Calculated properties

Task: estimate the SevenNet-0 (machine-learned potential) result for Ga₅AlP₂As₄ (R3, No. 146).
Answer: formation energy -0.41 eV/atom

Task: estimate the vdW-DF-cx result for In₅PAs₂Sb₂ (C2/m, No. 12).
Answer: volume 25.0 Å³/atom

Task: estimate the LDA result for PtAu₂Zn₃ (P4/mmm, No. 123).
Answer: lowest optical phonon at the zone centre (negative if imaginary) 58.63 cm⁻¹

Q: What does r2SCAN give for MgNaAgSnS4 (I-4) (+1.6% uniaxial strain along [001])?
A: The volume is 25.0 Å³/atom.

Q: What does SCAN+rVV10 give for BaAl₂O₄ (Ama2, No. 40) (-1% (001) biaxial strain)?
A: The calculated smallest direct gap is 4.416 eV.
Experiment gives BaAl2O4 (P63) an optical gap of 6.5 eV (roughly, at 10 K, by ultraviolet excitation spectroscopy, on a powder).

Q: What does PBEsol give for CaCu4P2 (R-3m)?
A: The lowest optical phonon at the zone centre (negative if imaginary) is 95.05 cm⁻¹.

Q: What does r2SCAN+D3(BJ) give for scheelite-type ScVO4 (I41/a) (+0.75% biaxial strain in the (001) plane)?
A: The energy relative to the unstrained cell is 1.288 meV/atom and the mean in-plane stress, positive in tension is 2.637 GPa.

Task: estimate the r2SCAN+SOC result for BaIr (R-3m, No. 166).
Answer: density of states within about 0.2 eV of the Fermi level 1.020 states/eV per atom, largest spin moment on one atom 0.457 μB and largest orbital moment on one atom, in size 0.099 μB